First-principles data

HSE predicts that Ba4SSe3 (space group P4/mmm) has a mean atomic volume of 36 Å^3/atom.

HSE12s predicts that Tl<sub>2</sub>MoO<sub>2</sub>S<sub>2</sub> (space group C2/c, #15) (remark: doubtful) has a m<sub>e</sub>* of 1.53 m₀.

GGA-PBEsol predicts that lanthanum copper oxytelluride (LaCuOTe) (space group P4/nmm, #129) has a calculated smallest direct gap of 1.060 eV. In the lab, it shows a band gap of 2.4 eV (powder, optical measurement).

GGA-PBEsol predicts that ZnY<sub>2</sub>O<sub>4</sub> (space group Cmcm, #63) has a calculated band gap E<sub>g</sub> of 2.9 eV.

M06-2X predicts that Al<sub>5</sub>P<sub>2</sub>As<sub>2</sub>Sb (space group Imm2, #44) (at 6 GPa) has a calculated smallest direct gap of 3.687 eV.

HSE06+D3 gives xenon (Xe) (space group P6<sub>3</sub>/mmc, #194) (at 1.5 GPa) a lattice parameter a of 4.177 angstrom, a cell parameter along the c axis of 6.819 angstrom, a theoretical density of 4.232 g cm⁻³, a mean NN distance of 4.176 angstrom, a minimum first-shell coordination distance d<sub>min</sub> of Xe of 4.176 angstrom and a longest Xe bond length in the first coordination shell of 4.177 angstrom. In the lab, Xe (P63/mmc) shows a = 4.34 Å (film, 26 K). In the lab, Xe (solid, Fm-3m) at ambient pressure shows a density of 3.78 g/cm³ (solid, cryogenic).

GGA-PBEsol gives lutetium nickel borocarbide (LuNi<sub>2</sub>B<sub>2</sub>C) (space group I4/mmm, #139) (+1% uniaxial strain along [001]) a density of states N(E) averaged over approximately E<sub>F</sub> ± 0.2 eV of 0.510 states/eV per atom, a direction-averaged ω<sub>p</sub> of 4.674 eV, an intraband plasma frequency ω<sub>p</sub> (E ∥ ab) of 4.690 eV, a Drude plasma energy ħω_p along the c axis of 4.641 eV, an orientationally averaged ρλ figure of merit of 9.777 10⁻¹⁶ Ω m² and a ρλ figure of merit for basal-plane transport of 9.898 10⁻¹⁶ Ω m². When unstrained LuNi2B2C (I4/mmm) is measured, the plasma energy is 4 eV (quoted from Bommeli et al. 1997) and the plasma energy is 3.3 eV (in the basal plane, infrared reflectance).

PET-OMAD-S (machine-learned potential) gives Y<sub>2</sub>ScRh<sub>3</sub>Ni<sub>3</sub>In<sub>3</sub> (space group Imm2, #44) (-0.5% biaxial strain in the (010) plane) a lowest zone-centre optic mode frequency (negative when imaginary) of 61.97 cm⁻¹.